DFT results

* RhPb2 (I4/mcm): r2SCAN volume per atom 22.1 Å³ per atom [expt.: volume 21.64 Å³/atom (diffraction)]
* hexagonal La$_2$Cs$_2$S$_3$ (P$\bar{6}$m2, #187): r²SCAN+rVV10 volume per atom 36.1 Å³ per atom
* cubic Mn$_2$Pb$_2$O$_7$ (Fd$\bar{3}$m, #227): r2SCAN volume per atom 11.5 Å³ per atom
* triclinic Cs$_2$S$_3$O$_{10}$ (P$\bar{1}$, #2): r²SCAN+rVV10 volume per atom 17.2 Å³ per atom